Computed values

crystal & space group & case & method & remark & work function Φ [eV] & observed \\
\hline
LiAl & - & (110) film, about 11 Å thick, with Cd for the outermost Li & PBEsol & - & 3.87 & - \\
C & R-3m, rhombohedral & two-dimensional structure, 3 layers & PBE & - & 4.34 & C (graphene, P63/mmc): work function = 4.39 eV (monolayer, threshold X-PEEM) \\
Mo4SSeTe6 & - & neutral Te vacancy (site 3 of 6) in a sheet, 24-atom cell & PBEsol & doubtful & 4.79 & - \\
LiCu2Cd & P63/mmc & (10-10) surface, 11.0 Å film & PBE & - & 4.07 & - \\
(001) FeSi-type RuSi surface & P2_13, cubic & 4.7 Å film & PBE & - & 4.58 & - \\
Bi3SbSe3Te3 & - & substitutional Sn on the Bi site (site 1 of 3) in a sheet, 1 in 6 & PBEsol & doubtful & 5.35 & - \\
FeSb2 & - & (010) thin film, about 13 Å thick, with P for the outermost Sb & PBE & - & 4.63 & - \\
BaTaS3 & - & (10-10) thin film, about 12 Å thick, with O for the outermost S & PBE & - & 2.53 & - \\
(110) fct CoPt surface & - & 5.6 Å film & PBEsol & - & 5.26 & - \\
HfTiN2 & Pmmn & (010) surface, 8.7 Å film & LDA & - & 2.57 & - \\
(001) CoB surface & Pnma, orthorhombic & 3.9 Å film & PBEsol & - & 5.35 & - \\
(0001) CrSi2-type TaGe2 surface & - & 11.2 Å film & PBEsol & - & 4.40 & - \\
ScAg & - & (110) thin film, about 12 Å thick & PBE & - & 3.60 & - \\
Mo3Ni & Pm-3m & (111) surface, 6.6 Å film & PBEsol & - & 4.91 & - \\
PdAl & - & (001) thin film, about 7 Å thick, with Pt for the outermost Al & PBEsol & - & 5.01 & - \\
Td-TaIrTe4 & - & two-dimensional structure, 2 layers & LDA & - & 4.45 & - \\
(11-20) Ge4Si3C surface & R3m, rhombohedral & 7.5 Å film & PBEsol & - & 4.72 & - \\
Ba2P & R-3m & (10-11) surface, 3.9 Å film & PBEsol & - & 2.47 & - \\
(100) Na3Sn surface & I4/mmm, tetragonal & 4.8 Å film & PBEsol & - & 2.69 & - \\
Cr2Al & - & (110) thin film, about 8 Å thick, with Mg for the outermost Al & LDA & - & 4.22 & - \\
YSb & - & (001) thin film, about 9 Å thick, with Sc for the outermost Y & HSE06 & doubtful: this k-mesh is coarse for a metal & 4.32 & - \\
(010) ordered FeGe0.5Si0.5 surface & Pmn2_1, orthorhombic & 16.5 Å film & PBEsol & - & 4.83 & - \\
BaAl4 & I4/mmm & (100) surface, 9.0 Å film & r2SCAN & - & 3.50 & - \\
3R-TaS2 & - & two-dimensional structure, 3 layers & WC & - & 6.02 & TaS2 (P63/mmc): work function = 5.6 eV \\